Simulation summary

B3LYP predicts that YSc2InN4 [P2/m] has a theoretical min. direct gap of 2.323 eV.
DD-r2SCANH predicts that X2-Sc2SiO5 [C2/c] has a theoretical min. direct gap of 7.580 eV.
DD-RSH-CAM gives aluminum tetraoxycarbide (Al4CO4) [Cmc21] (strained +4.5% in shear between [010] and [100]) a theoretical min. direct gap of 6.591 eV and a median photon energy of the optical transitions of 12.20 eV.
r2SCAN+rVV10 gives C8H8OSe2 [P-1] (at 2 GPa) a theoretical min. direct gap of 1.951 eV.
r²SCAN predicts that ordered PbS0.2Se0.8 [C2/m] (-1% (001) biaxial strain) has a theoretical min. direct gap of 0.622 eV.
r2SCANh predicts that Co2WSi3 [P-4m2] (+1.6% (001) biaxial strain, out-of-plane dimension fixed) has a theoretical min. direct gap of 1.095 eV.
HSE gives CdGa2GeAs4 [I-42m] (same cell size and shape as CdGa2SnAs4) a theoretical min. direct gap of 0.382 eV.
HSE predicts that HgInAsSe [R3m] (strained +2.25% in shear between [1-100] and [11-20]) has a theoretical min. direct gap of 0.172 eV.
r2SCAN0 predicts that InCuTiCl6 [P312] (-0.75% biaxial strain in the (0001) plane) has a theoretical min. direct gap of 2.396 eV.
HSE predicts that LaTeF [P4/nmm] (same cell size and shape as SmTeF) has a theoretical min. direct gap of 0.678 eV.
GW (G0W0@r2SCAN) gives magnesium acetylide (MgC2) [P42/mnm] (+1.5% (110) biaxial strain) a theoretical min. direct gap of 5.126 eV.
B1WC gives orthorhombic barium disilicide (-0.75% (010) biaxial strain) a theoretical min. direct gap of 1.604 eV. Experiment gives BaSi2 (Pnma) a smallest direct gap of 1.39 eV (film, 500 nm, 295 K, direct absorption edge from photocurrent spectrum).
r2SCANh gives RaPtCl6 [R-3m] a theoretical min. direct gap of 2.623 eV.
DD-RSH-CAM+SOC gives CsKPdSe2 [Imm2] a theoretical min. direct gap of 3.040 eV.
HSE gives BeMnTe2 [I-42d] a theoretical min. direct gap of 2.882 eV, a direction-averaged hole mass m_h (harmonic mean) of 0.431 mₑ, a maximum site-projected spin moment of 4.453 Bohr magnetons and a median photon energy of the optical transitions of 5.875 eV.
DD-r2SCANH+SOC predicts that barium fluoride (BaF2) [P4/nmm] (uniaxial strain ε = -0.5% along [110]) has a theoretical min. direct gap of 11.25 eV. Measurements on unstrained BaF2 (fluorite, Fm-3m) find a smallest direct gap of 11.0 eV (single crystal, Γ15-Γ1 interband transition, above exciton peak, reflection spectra).
WC gives Ga3PAs2 [I-4m2] a theoretical min. direct gap of 0.743 eV.
TPSSh gives BaNb2O6 [Pmma] (+1.6% biaxial strain in the (010) plane) a theoretical min. direct gap of 3.392 eV. In the lab, unstrained BaNb2O6 (C2221) shows a band gap of 3.77 eV (powder, diffuse reflectance).
HSE06+D3 predicts that C5FeO5 [C2/c] (-1.2% biaxial strain in the (100) plane) has a theoretical min. direct gap of 4.925 eV.
r2SCAN+D3(BJ) gives C7H4I2Se [P21/m] (on the lattice of C7H4Br2Se) a theoretical min. direct gap of 0.787 eV.
HSE predicts that wurtzite cadmium sulfide (uniaxial strain ε = -0.5% along [1-100]) has a theoretical min. direct gap of 2.184 eV, a direction-averaged hole mass m_h (harmonic mean) of 0.405 mₑ, an E_strain of 0.161 meV/atom and a stress along the uniaxial loading direction (positive for tension) of -0.270 GPa. Experimentally, unstrained CdS (P63mc) has a hole mass of 0.8 m_e (300 K). Experimentally, unstrained CdS (wurtzite, P63mc) has a band gap of 2.5 eV.
HSE06+D3(BJ) predicts that C12H12S4 [P21/c] (at 6 GPa) has a theoretical min. direct gap of 1.752 eV and a direction-averaged hole mass m_h (harmonic mean) of 0.562 mₑ.
HSE06+D3(BJ) predicts that C8H18N2Te4 [C2/m] (at 1 GPa) has a theoretical min. direct gap of 1.219 eV and a direction-averaged hole mass m_h (harmonic mean) of 2.467 mₑ.
HSE06+D3(BJ) gives C8H20Cu2I2N4S4 [P-1] (at 0.5 GPa) a theoretical min. direct gap of 3.201 eV.